First-principles data

SevenNet-0 (machine-learned potential) predicts that Fe1 La1 Si1 (I4_1md) (remark: doubtful: it relaxed to a cell whose proportions differ from the given one's by over 8%) has a volume of 20 Å³ per atom.

PW91 predicts that ordered Sn0.25Si0.75 (P3m1) (-1.6% biaxial strain in the (0001) plane) has a calculated band gap of 0.0 eV.

HSE06@PBE gives GeSnO4 (Cmmm) (+1.5% uniaxial strain along [010]) a calculated band gap of 2.7 eV.

PBEsol gives Al1 N1 Sn3 (Pm-3m) a density of states within about 0.2 eV of the Fermi level of 0.488 states/eV per atom.

PET-OMat-S (machine-learned potential) gives K3 O8 Ta1 (I-42m) a volume of 16 Å³ per atom.

LDA gives As1 Ba1 Ni1 O6 Sr1 (F-43m) (+3% uniaxial strain along [001]) (remark: doubtful) a density of states within about 0.2 eV of the Fermi level of 0.519 states/eV per atom.

LDA (VWN) gives Cd2SnSe2Te (P3m1) a density of states within about 0.2 eV of the Fermi level of 0.142 states/eV per atom.

HSE06@PBE gives Ga3 N1 P2 (Cc) (+1% uniaxial strain along [100]) a calculated band gap of 1.9 eV.

PBE+D3 predicts that rock-salt CdS (Fm-3m) has a volume of 20 Å³ per atom. Experiment gives CdS (F-43m) a volume of 24.81 Å³/atom (diffraction).

SCAN gives O4 Si1 W1 (F-43m) (at 1.5 GPa) a density of states within about 0.2 eV of the Fermi level of 0.839 states/eV per atom.

MACE-MPA-0 (machine-learned potential) gives SrHfMn2Ga10 (Pmmm) (+1.2% biaxial strain in the (001) plane) a volume of 19 Å³ per atom.

PBE gives ordered GeS0.5Se1.5 (C2) (+2% biaxial strain in the (100) plane) a longest distance from Ge to its first shell of neighbours of 2.404 Å and a strain normal to the (100) plane of -1.946 %.

PBEsol predicts that F5 Mn3 O1 (P-1) (+4.5% biaxial strain in the (001) plane) (remark: not the ground state) has a volume of 13 Å³ per atom.

PBEsol gives Ti3 Zn1 (Pm-3m) (on the lattice of Ti3Au) a mean distance to the nearest neighbour of 2.842 Å and a mean distance from the Zn site to its 12 nearest neighbours of 2.842 Å.

PBEsol gives CuPt-ordered In0.5Ga0.5Sb (-1.5% biaxial strain in the (0001) plane) an energy relative to the unstrained cell of 4.566 meV/atom and a mean in-plane stress, positive in tension of -1.541 GPa.

MACE-MPA-0 (machine-learned potential) gives Ba3 Bi2 O6 (I4/mmm) (remark: without LO-TO splitting) a top optical phonon of 538 cm⁻¹.

PBEsol predicts that La1 O4 Ta1 (P-4m2) (on the lattice of YTaO4) (remark: doubtful) has a mean distance to the nearest neighbour of 2.147 Å and a mean distance from the La site to its 4 nearest neighbours of 2.328 Å.

PBE gives N2 Ta1 V1 (P-6m2) (+2.4% biaxial strain in the (10-10) plane) a volume of 10 Å³ per atom.

PET-MAD-S 1.6 (machine-learned potential) predicts that In2 N1 P1 (P4/mmm) has an energy of formation of 0.3 eV per atom.

LDA gives c-BN (-3% uniaxial strain along [111]) a lowest optical phonon at the zone centre (negative if imaginary) of 1082 cm⁻¹.

PBEsol gives Na2Zn2SiSe (P4mm) a bulk modulus of 39 GPa.

Stillinger-Weber (force field) predicts that S1 Zn1 (P6_3mc) (-1.6% biaxial strain in the (0001) plane) has an energy relative to the unstrained cell of 3.769 meV/atom and a mean in-plane stress, positive in tension of -2.184 GPa.

PBE predicts that BaLaMn2O6 (P4/mmm) (spins ferromagnetic) has a net moment of 0.7 μB per atom. In experiments on BaLaMn2O6 (A-site ordered perovskite, tetragonal, P4/mmm), the saturation moment per atom is 0.6 μB (in 5 T field, magnetization).

PBE predicts that Al1 Ga5 N6 (P31m) (+0.75% biaxial strain in the (0001) plane) has a strain normal to the (0001) plane of -0.342 %.

MACE-MPA-0 (machine-learned potential) predicts that Mn6InGeC2 (P4/mmm) has a shear modulus (Hill average) of 77.17 GPa, a Young's modulus (Hill average) of 194.3 GPa, an elastic constant C11 of 251.7 GPa, an elastic constant C12 of 79.21 GPa, an elastic constant C13 of 73.82 GPa and an elastic constant C33 of 250.9 GPa.

PBE gives IrAl2 (P4/mmm) (+2% biaxial strain in the (001) plane) a strain normal to the (001) plane of -0.748 %.

r2SCAN predicts that Mg1 O10 Sn4 Zn1 (Amm2) (+1% biaxial strain in the (001) plane) has a mean electron mass of 0.27 electron masses.

RPBE predicts that Ag1 Cu5 Sb2 (Amm2) (remark: doubtful: it includes the strain energy of another functional's geometry) has an energy of formation of 0.1 eV per atom.

r2SCAN predicts that As1 Ga1 (+3% biaxial strain in the (001) plane) has a lowest optical phonon at the zone centre (negative if imaginary) of 253.0 cm⁻¹.

LDA predicts that ordered W0.25Mo0.75N (P3m1) (P3m1 order with 12% unlike pairs) has a density of 11.30 g/cm³, a mean distance to the nearest neighbour of 2.133 Å, a lattice constant a of 2.818 Å and a lattice constant c of 22.55 Å.

LDA predicts that monoclinic In2Ge2O7 (at 6 GPa) has a calculated band gap of 2.3 eV. Measurements on In2Ge2O7 (C2/m) at ambient pressure find a band gap of 4.43 eV.

TASK predicts that Ga2 In1 P3 (R3) (at 3 GPa) has a mean electron mass of 0.19 electron masses.